Simulation summary

We ran r2SCAN+rVV10 on ordered Mg0.8Cd0.2Te (P3m1) and found that its mean atomic volume is 33.6 Å^3/atom.

We ran AMSET without the carriers' screening of phonons (r2SCAN's bands fitted to HSE06's, with spin-orbit coupling) on AgCd2InS4 (Cm) and found that its AMSET-calculated hole mobility μ_h at 600 K is 5 cm² V⁻¹ s⁻¹, its maximum p-type power factor at 600 K from AMSET is 6.0 μW/(cm K²), its Seebeck coefficient calculated with AMSET at 600 K and a hole concentration of 10¹⁹ cm⁻³ is 458 uV/K, its figure of merit zT at 600 K and optimal hole doping, using an assumed value of κ_l is 0.28, its AMSET-calculated p-type mobility at 600 K along the axis with the second-highest mobility is 1 cm² V⁻¹ s⁻¹ and its inverse hole lifetime due to polar phonons in the impurity-free crystal at 600 K is 304.0 per ps.

When forsterite (magnesium orthosilicate) is calculated with r2SCAN, the mean atomic volume is 10.3 Å^3/atom. When it is measured, the volume is 10.31 Å³/atom (77 K, diffraction).

We ran r2SCAN+rVV10 on LaBiSb (P4/nmm) and found that its heat of formation is -0.90 eV/atom.

We ran rev-vdW-DF2 on ilmenite-type potassium metaantimonate and found that its theoretical density is 4.44 g/cm3 and its decomposition energy (negative if stable) is -84 meV per atom.

We ran r2SCAN on Y2NiAlGe5 (Amm2) and found that its magnetic moment per atom is 0.00 μ_B/atom.

We ran HSE06 on Zn2TeO5 (C2/c) and found that its mean atomic volume is 11.2 Å^3/atom.

When V3Co20B6 (Fm-3m) is calculated with r2SCAN, the maximum magnetic moment on an individual atom is 1.48 μ_B, the saturation magnetization is 0.90 T and the absolute value of the spin polarization at E_F is 50 %.

When ordered CdSnAs0.5P1.5 (C2) (temperature: 300) is calculated with Boltzmann equation in PBEsol, the isotropic average of κ_ph at T = 300 K from the Peierls-Boltzmann equation at the PBEsol level is 11.95 W/m·K, the lowest directional κ_L at 300 K from the PBEsol phonon Boltzmann transport equation is 11.19 W/m·K, the max/min anisotropy ratio of κ_lat at 300 K from Boltzmann transport calculations using the PBEsol functional is 1.13, the mean relative phonon linewidth at 300 K (BTE, PBEsol) is 0.88 % and the interband tunnelling share of κ_lat at 300 K (Boltzmann equation, PBEsol functional) is 0.41 %.

When calcium magnesium oxide (R-3m) is calculated with r2SCAN+U, the G is 90 GPa and the E is 221 GPa.

When the (210) surface of ScAgAl2 (P4/mmm) is calculated with r2SCAN, the E_surf is 1.41 J m⁻².

We ran r2SCAN on the (111) surface of Ho2Sn2O7 (Fd-3m) (remark: may be polar) and found that its E_surf is 1.63 J m⁻².